{"compound": "Hf4Zr6AlVN12", "space_group": "No. 5", "method": "SevenNet-0 (machine-learned potential)", "polycrystalline transverse sound velocity [km/s]": 3.185, "elastic-constant Debye temperature T_D [K]": 470.0}
{"compound": "CoSb3 skutterudite", "system": "neutral V_Sb defect, simulation box of 32 atoms", "method": "PBE", "calculated energy separation between the highest filled and lowest empty states [eV]": 0.000}
{"compound": "ε-FeSi-type NiSi", "system": "Pt_Ni defect, sublattice concentration 1/16", "method": "PBEsol", "a [angstrom]": 4.498, "average nearest-neighbor distance at the 7-coordinate dopant site [angstrom]": 2.498, "relative change in volume per atom [%]": 1.941}
{"compound": "MoN", "space_group": "P63/mmc", "system": "W substituting for Mo (site 1 of 2), 6.25% W", "method": "PBEsol", "electronic DOS in a window of about ±0.4 eV centered on the Fermi energy [states/eV per atom]": 0.422}
{"compound": "cuprite Cu2O", "system": "(111) facet, t_film = 5.0 Å", "expt.": "Cu2O (Pn-3m): electron affinity = 3.1 eV (approximate value)", "method": "PBEsol", "electron affinity χ [eV]": 4.74}
{"compound": "cubic diamond (C)", "system": "(110) facet, 20.1 Å thick hydrogen-passivated film", "expt.": "bulk C (diamond, Fd-3m): smallest direct gap = 7.3 eV", "method": "GLLB-SC", "calculated direct gap E_g,dir [eV]": 5.100}
{"compound": "Ni2TlS2", "space_group": "No. 139", "system": "(101) facet, t_film = 3.6 Å", "method": "LDA", "remark": "doubtful: it includes the strain energy of another functional's geometry", "specific surface energy [J m⁻²]": 0.56}
{"compound": "Cs3K3ZnSe4", "space_group": "No. 186", "method": "PBE", "remark": "doubtful", "harmonic average of the effective mass of holes over crystal directions [mₑ]": 1.381}
{"compound": "ordered SnS0.5Se0.5", "space_group": "No. 11", "system": "free-standing 2D crystal, 1-layer", "method": "rev-vdW-DF2", "E_form [eV/atom]": -0.47}
{"compound": "IrPt2Ni5Si8", "space_group": "No. 6", "system": "neutral Pt_Ni defect (site 4 of 5), simulation box of 32 atoms", "method": "PBEsol", "mean outward displacement of first-shell atoms from the defect site [angstrom]": 0.065, "maximum change in position of a host atom [angstrom]": 0.109}
{"compound": "Bi3SbSe2Te4", "space_group": "No. 8", "method": "HSEsol", "calculated energy band gap [eV]": 0.53}
{"compound": "ordered Si1.5Ge1.5N4", "space_group": "No. 6", "method": "PBEsol", "a [angstrom]": 7.815, "length of lattice vector b [angstrom]": 2.995, "c-axis length [angstrom]": 7.845, "angle β between the conventional lattice vectors a and c [°]": 119.7}
{"compound": "MgSiSb2", "space_group": "Pna21", "system": "(010) surface, 9.0 Å film", "method": "MACE-MPA-0+D3(BJ) (machine-learned potential)", "specific surface energy [J m⁻²]": 0.58}
{"compound": "Ru2Co3Si5", "space_group": "P4/mmm", "system": "(110) surface, 4.1 Å film", "method": "PBE", "E_vac − E_F [eV]": 4.90}
{"compound": "TaWGe2Si2", "space_group": "No. 38", "system": "(010) facet, t_film = 7.0 Å", "method": "LDA", "electronic DOS in a window of about ±0.2 eV centered on the Fermi energy [states/eV per atom]": 0.672}
{"compound": "greenockite (CdS)", "expt.": "band gap = 2.58 eV (at 1.3 K)", "method": "HSEsol", "calculated energy band gap [eV]": 2.00}